Simulation summary

compound	space group	case	theory	remark	result	expt.
Sr2RhFeSn2	P-4m2, no. 115	-	PBEsol+DMFT	not the ground state	calculated band gap 0.00 eV	-
Ba2HfO4	I4/mmm, no. 139	-0.5% biaxial strain in the (110) plane	GGA-PBEsol	-	static dielectric constant 32.0	-
Cd2V3O8	C2/m, no. 12	-	TPSS	-	net magnetic moment 0.23 μB per atom	-
zeta-Ta4C3	R-3m	-	r²SCAN	-	density 14.68 g/cm³; mean distance to the nearest neighbour 2.196 Å; lattice constant a 3.135 Å; lattice constant c 30.30 Å; mean distance from the Ta site to its first shell of neighbours 2.212 Å	a = 3.116, c = 30 Å (laitakarite type)
Al8AsPS4	Amm2, no. 38	-	GGA-PBEsol	-	density of states within about 0.4 eV of the Fermi level 0.234 states/eV per atom	-
VFe4AlSi2	R3m, no. 160	R3m order with 25% unlike pairs	GGA-PBEsol	-	formation energy -0.57 eV per atom	-
CuC2N3	Cmcm, no. 63	+2% uniaxial strain along [001]	DSH	-	calculated band gap 5.09 eV	-
AgZnF3	Pm-3m	-	GGA-PBEsol	-	calculated smallest direct gap 2.161 eV	-
Ni2Ir2GeSi	P4/mmm	-	TASK	-	calculated band gap 0.00 eV	-
Si5C	Fmmm	-	SG4	-	density of states within about 0.4 eV of the Fermi level 0.148 states/eV per atom	-
CrOs3Al2	Cmmm, no. 65	-	SevenNet-0 (machine-learned potential)	-	lowest optical phonon at the zone centre (negative if imaginary) 41.16 cm⁻¹	-
WTiSn2Se8	C2/m, no. 12	-1% biaxial strain in the (001) plane	GGA-PBEsol	-	volume 24.3 Å³ per atom	-
Hf6Zn4InPb	I4/mmm, no. 139	+1% biaxial strain in the (001) plane	HSE	-	volume 19.7 Å³ per atom	-
Ti3Zn5	Pmmm, no. 47	-	MVS	-	density of states within about 0.2 eV of the Fermi level 0.558 states/eV per atom; spin polarisation near the Fermi level -0.23 %; largest spin moment on one atom 0.774 μB	-
MnRh2Ga	Fm-3m, no. 225	spins parallel	N12	-	volume 13.4 Å³ per atom	-
ζ-Ti4N3	-	-	PET-MAD-S 1.6 (machine-learned potential)	-	lowest optical phonon at the zone centre (negative if imaginary) 125.3 cm⁻¹	-
W2Nb3Ni	Pmmm, no. 47	-	HSE	-	volume 16.2 Å³ per atom	-
Ag4AlGa3Se8	C2	on the lattice of Ag4AlGa3S8	GGA-PBEsol	doubtful: the cells may differ in a second way, such as a distortion that only some of them made, so their differences needn't come from the stated change	hole mass (harmonic mean over directions) 0.437 m_e	-
Ne	Im-3m, no. 229	at 1.5 GPa	PET-OMAD-S+D3(BJ) (machine-learned potential)	-	volume 13.8 Å³ per atom	-
HgI2	Cmc21	-	r2SCAN+D3(BJ)	-	mean electron effective mass 0.80 electron masses	HgI2 (phase not stated): electron mass = 0.36 m_e (in the basal plane, polaron mass, at 5 K or lower, cyclotron resonance)
monoclinic Ga2S3	Cc, no. 9	+2.25% shear strain between [001] and [010]	HSE	-	calculated band gap 2.98 eV	unstrained Ga2S3 (Cc): band gap = 3.4 eV
CO2	P42/mnm	at 2 GPa	rVV10	-	volume 12.1 Å³ per atom	CO2 (Pa-3) at ambient pressure: volume = 14.82 Å³/atom (150 K, diffraction)
Ta2Ti2BiSb	I4mm	-	N12	doubtful: it relaxed to a cell whose proportions differ from the given one's by over 8%	density of states within about 0.2 eV of the Fermi level 0.662 states/eV per atom	-
SrMg2NiF8	P2/m, no. 10	spins 120° spiral	HSE	-	largest spin moment on one atom 1.767 μB; energy relative to the parallel start -0.027 meV per Ni atom	-